{"compound": "SnSe2", "space_group": "R-3m", "method": "r2SCAN+rVV10", "calculated band-gap energy [eV]": 0.6, "experiment": "SnSe2 (P-3m1): band gap 1.0 eV (n-type)"}
{"compound": "CuO3Se", "space_group": "P21/c", "method": "r2SCAN+rVV10", "calculated band-gap energy [eV]": 1.6, "experiment": "CuO3Se (phase not stated): band gap 3.9 eV"}
{"compound": "CoNd2O14S2Te2", "space_group": "P-1", "method": "r2SCAN+U", "remark": "4f levels left out", "calculated band-gap energy [eV]": 3.6}
{"compound": "Pt2SnSe6", "space_group": "C2/m", "method": "r2SCAN+rVV10", "calculated band-gap energy [eV]": 0.7}
{"compound": "ClO4PSn2", "space_group": "Ama2", "method": "r2SCAN", "calculated band-gap energy [eV]": 3.0}
{"compound": "MgO6Ru2", "space_group": "P321", "method": "r2SCAN", "calculated band-gap energy [eV]": 0.0}
{"compound": "layered perovskite BaIn2La2O7", "method": "r2SCAN", "calculated band-gap energy [eV]": 3.3}
{"compound": "C14 Co2Ta", "method": "r2SCAN", "calculated band-gap energy [eV]": 0.0}
{"compound": "GaInS2Se", "space_group": "Cmc21", "method": "r2SCAN+rVV10", "calculated band-gap energy [eV]": 1.9}
{"compound": "Li2S4SnSr", "space_group": "I-42m", "method": "r2SCAN", "calculated band-gap energy [eV]": 3.0, "experiment": "optical gap 3.1 eV (at an unstated temperature, from the absorption edge)"}
{"compound": "Ba2Cr2O8Sr", "space_group": "P1", "method": "r2SCAN+U", "calculated band-gap energy [eV]": 0.5}
{"compound": "BrMnS2Sb", "space_group": "C2/m", "method": "r2SCAN+rVV10", "calculated band-gap energy [eV]": 1.5}
{"compound": "CrFO4Y", "space_group": "C2/m", "method": "r2SCAN", "calculated band-gap energy [eV]": 2.7}
{"compound": "Au2CaF8", "space_group": "I422", "method": "r2SCAN", "calculated band-gap energy [eV]": 2.5}
{"compound": "As4SiTe7", "space_group": "P-3m1", "method": "r2SCAN+rVV10", "calculated band-gap energy [eV]": 0.2}
{"compound": "N2STh2", "space_group": "P-3m1", "method": "r2SCAN", "calculated band-gap energy [eV]": 1.7}
{"compound": "C4H3AgN2O", "space_group": "P21/c", "method": "r2SCAN+rVV10", "calculated band-gap energy [eV]": 2.7}
{"compound": "FeH4KO14P4", "space_group": "P-1", "method": "r2SCAN+U+rVV10", "calculated band-gap energy [eV]": 3.2}
{"compound": "perovskite H3MgNa", "method": "r2SCAN", "calculated band-gap energy [eV]": 4.1}
{"compound": "stillwellite-type BCaO5P", "method": "r2SCAN", "calculated band-gap energy [eV]": 6.2}
{"compound": "alpha-As2BaZn2", "space_group": "Pnma", "method": "r2SCAN", "calculated band-gap energy [eV]": 0.5, "experiment": "As2BaZn2 (tetragonal ThCr2Si2-type (beta), I4/mmm): band gap 0.23 eV (ceramic, four-probe dc conductivity)"}
{"compound": "O3Pb2", "space_group": "Pnma", "method": "r2SCAN", "calculated band-gap energy [eV]": 0.7}
{"compound": "Cl3KMn", "space_group": "P4/mbm", "method": "r2SCAN+U", "calculated band-gap energy [eV]": 4.6}
{"compound": "As3Ti5", "space_group": "Pnma", "method": "r2SCAN", "calculated band-gap energy [eV]": 0.0}
{"compound": "K2P2Si", "space_group": "Ibam", "method": "r2SCAN+rVV10", "calculated band-gap energy [eV]": 1.5}
{"compound": "Ba4Ir3O10", "space_group": "P21/c", "method": "r2SCAN", "calculated band-gap energy [eV]": 0.0}
{"compound": "ordered CdTe0.8S0.2", "space_group": "R3m", "method": "r2SCAN+rVV10", "calculated band-gap energy [eV]": 0.7}
{"compound": "NaS2Y", "space_group": "R-3m", "method": "r2SCAN", "calculated band-gap energy [eV]": 2.7, "experiment": "NaS2Y (R-3m): band gap 4.01 eV (doped, band edge in photoluminescence excitation)"}
{"compound": "α-LiGaO2", "space_group": "R-3m", "method": "r2SCAN", "calculated band-gap energy [eV]": 4.9, "experiment": "LiGaO2 (Pna21): band gap 5.6 eV (powder, optical band gap)"}
{"compound": "MgNiSi2O6", "space_group": "C2/c", "method": "r2SCAN+U", "calculated band-gap energy [eV]": 4.6}
{"compound": "Ca6S8Zr", "space_group": "Fm-3m", "method": "r2SCAN", "calculated band-gap energy [eV]": 2.5}
{"compound": "K2Sn2Se5", "space_group": "C2/c", "method": "r2SCAN+rVV10", "calculated band-gap energy [eV]": 1.3}